Computed values

[r²SCAN+rVV10] ZnGaSbTe (space group R3m): average volume per atom = 28 Å3/atom
[r²SCAN+rVV10] Sr4SbBr5 (space group Immm): calculated Kane energy at the minimum direct band gap = 1.50 eV
[r²SCAN+rVV10] ordered PbTe₀.₇₅Se₀.₂₅ (space group Pm3̄m): average volume per atom = 33 Å3/atom
[r²SCAN] TaSeS (space group P3m1): root-mean-square band velocity at E_F = 5.58 10⁵ m/s, mean in-plane plasma energy ħω_p from r²SCAN = 5.40 eV
[r²SCAN+rVV10] KUO₂(BO₃) (space group P1): frequency of the lowest-lying optical mode = 100 1/cm, maximum phonon frequency ω_max at Γ (with NAC) = 1433 1/cm, combined spectral width of the hyperbolic regions = 468 1/cm, wavenumber of the lowest infrared-active vibration = 100 1/cm
[r²SCAN+D4] ScPoBr (space group Pmmn): magnetic moment per atom = 0.0 Bohr magnetons per atom
[PBE] LiMgSn₄ (space group P4/mmm): mass density = 5.73 g/cm3, energy relative to competing phases = 43 meV/atom, E_coh per atom = 2.75 eV/atom, density of states at the Fermi level = 0.43 per eV per atom
[PBEsol] HfReP (space group P6̄2m): average volume per atom = 15 Å3/atom
[HSE06] TlCuO (space group P2₁/m): magnetic moment per atom = 0.0 Bohr magnetons per atom
[r²SCAN] KSb₂(PO₄)(SO₄)₂ (space group P1̄): mass density = 3.68 g/cm3, energy relative to competing phases = -5 meV/atom, E_coh per atom = 4.50 eV/atom
[r²SCAN] TiCo₃ (space group I4/mmm): average volume per atom = 12 Å3/atom; vs experiment: TiCo3 (Pm-3m): volume = 11.38 Å³/atom (diffraction)
[a learned potential, Reuss's bound at 300 K, on a structure that the potential relaxed and DFT didn't] La₃VSb₅ (space group P6₃/mcm): Reuss-averaged bulk modulus B_R at 300 K (ML potential) = 62.4 GPa